Q: What does r2SCAN give for xenotime terbium phosphate?
A: The volume is 12.1 A^3/atom.
As measured, it has a volume of 12.18 Å³/atom (diffraction).

Task: estimate the LDA result for B2 HfRh.
Answer: volume 16.4 A^3/atom
In the lab, HfRh (Pm-3m) shows a volume of 16.80 Å³/atom (diffraction).

Q: What does B3LYP give for beta-potassium sulphate?
A: The volume is 16.3 A^3/atom.
Experimentally, it has a volume of 15.52 Å³/atom (296 K, diffraction).

Task: estimate the revTPSS result for cadmoselite (cadmium selenide).
Answer: volume 29.0 A^3/atom
Experiment gives CdSe (P63mc) a volume of 28.05 Å³/atom (diffraction).

Task: estimate the r2SCAN result for trirutile-type nickel tantalate.
Answer: volume 11.3 A^3/atom
In experiments on it, the volume is 11.33 Å³/atom (diffraction).

Task: estimate the vdW-DF2 result for AlB2-type niobium diboride in P6/mmm.
Answer: volume 9.7 A^3/atom

Task: estimate the r2SCAN+D3 result for TmPt2 in Fd-3m.
Answer: volume 17.9 A^3/atom
In the lab, TmPt2 (Fd-3m) shows a volume of 17.97 Å³/atom (diffraction).

Q: What does HSEsol give for triclinic KAg2SbS3 in P-1?
A: The volume is 24.3 A^3/atom.
Experimentally, it has a volume of 24.70 Å³/atom (293 K, diffraction).